Simulation summary

SmZrPt₆ in P4/mmm by r2SCAN -> cell volume per atom 17.0 Å3/atom
PbIn₂S₄ in Pnma by r²SCAN+rVV10 -> cell volume per atom 22.2 Å3/atom; vs measured: volume 22.13 Å³/atom (diffraction)
ErBiCl₆ in C2 by r²SCAN+rVV10 -> cell volume per atom 30.0 Å3/atom
Ca₂Ga₂O₂Se₃ in P-3m1 by HSE06 -> cell volume per atom 22.1 Å3/atom
MnCo₃Ge₂ in P-3m1 by r2SCAN -> cell volume per atom 11.7 Å3/atom
La₅Bi₄Se in Immm by r²SCAN+rVV10 -> cell volume per atom 34.7 Å3/atom
alpha-La₂W₂O₉ by HSE06 -> cell volume per atom 13.6 Å3/atom; vs measured: volume 13.37 Å³/atom (293 K, diffraction)
rhombohedral bismuth selenide in R-3m, no spin by r²SCAN+D4 -> cell volume per atom 29.4 Å3/atom; vs measured: Bi2Se3 (R-3m): volume 28.38 Å³/atom (diffraction)
Y₃Cu₂ in Cmmm by r2SCAN -> cell volume per atom 24.2 Å3/atom
MgBe₂Te₃ in Cmc2₁ by r2SCAN -> cell volume per atom 26.0 Å3/atom
dolomite CaMg(CO3)2 in R-3 by r2SCAN -> cell volume per atom 10.6 Å3/atom; vs measured: volume 10.67 Å³/atom (diffraction)
HfIrCu in Cmcm by r2SCAN -> cell volume per atom 15.4 Å3/atom
Mg₄Pd₇Ga₆ in Im-3m by r2SCAN -> cell volume per atom 16.1 Å3/atom
MgPt₄Ag in Cmmm by r2SCAN -> cell volume per atom 15.6 Å3/atom
Pr₃P₂ in C2/m by r²SCAN+D4 -> cell volume per atom 30.4 Å3/atom
triple perovskite barium cobalt niobate by r2SCAN -> cell volume per atom 13.7 Å3/atom
Mg₂Ga in P-62c by r2SCAN -> cell volume per atom 19.7 Å3/atom; vs measured: volume 20.15 Å³/atom (diffraction)
Li₂TiBr₆ in R-3 by HSE06+D3 -> cell volume per atom 23.9 Å3/atom
InSnSe₃ in P-31m by r²SCAN+rVV10 -> cell volume per atom 27.8 Å3/atom
kagome FeSn in P6/mmm by r2SCAN -> cell volume per atom 18.4 Å3/atom; vs measured: volume 18.15 Å³/atom (diffraction)
Sc7ZrN8 in Fm-3m by r2SCAN -> cell volume per atom 11.4 Å3/atom
NaAg₂CuTe₂ in C2/m by r2SCAN -> cell volume per atom 24.4 Å3/atom
LuAgPb in P-62m by r2SCAN -> cell volume per atom 23.6 Å3/atom
Sr₇MgMn₄Sb₄O₂₄ in P1 by r2SCAN -> cell volume per atom 12.4 Å3/atom
cubic BaSnO3 in Pm-3m by HSE06 -> cell volume per atom 14.0 Å3/atom; vs measured: volume 13.87 Å³/atom (diffraction)
Bi₁₄O₂₀(SO₄) in Cm by r2SCAN -> cell volume per atom 16.8 Å3/atom
Ga3AlN4 in Pm by LDA -> cell volume per atom 10.8 Å3/atom
Cu₄Sn₇S₁₆ in R3m by r²SCAN+rVV10 -> cell volume per atom 20.8 Å3/atom
anhydrous carnotite (KUVO₆) by r2SCAN -> cell volume per atom 15.9 Å3/atom; vs measured: volume 15.65 Å³/atom (diffraction)
RhAs3 in Im-3 by r²SCAN+rVV10 -> cell volume per atom 19.0 Å3/atom; vs measured: volume 18.86 Å³/atom (diffraction)
Sc₃Sn₇ in Cmmm by r2SCAN -> cell volume per atom 23.7 Å3/atom
Cd2Pb2As3P in C2 by r²SCAN+rVV10 -> cell volume per atom 28.8 Å3/atom